Computed values

Calculations on a 2D sheet of BO2N (in-plane uniaxial ε = -0.5%, ⊥ shortest lattice translation) with LDA (remark: doubtful) yield a VBM depth below vacuum of 7.77 eV.
Calculations on ordered RbTa0.5Nb0.5O3 (P4/mmm, No. 123) with GW (G₀W₀@PBE) yield a calculated bandgap of 2.53 eV.
With r²SCAN+rVV10, we obtain for Pb2HfTiO6 (Pmm2) a lowest optical-branch frequency at the BZ center (negative for an imaginary mode) of -34.14 1/cm.
With GW (G₀W₀@PBE), we obtain for ScInN2 (P4/mmm) (+3.6% uniaxial strain along [110], other dimensions held) a calculated Eg (direct) of 0.773 eV.
Calculations on Ti2NBr (Pmm2, No. 25) with MACE-MPA-0 (machine-learned potential) yield a V/N of 14.4 Å³/atom.
Calculations on InB3N4 (P3m1, No. 156) with RPBE yield a density of states N(E) averaged over approximately EF ± 0.2 eV of 0.137 states/eV per atom.
Calculations on NiPtFe2 (P2/m, No. 10) with PBE yield a heat of formation of -0.08 eV atom⁻¹.
Calculations on PtCr3 (P63/mmc, No. 194) with rVV10 yield a V/N of 13.0 Å³/atom. In experiments on PtCr3 (Pm-3n), the volume is 13.08 Å³/atom (diffraction).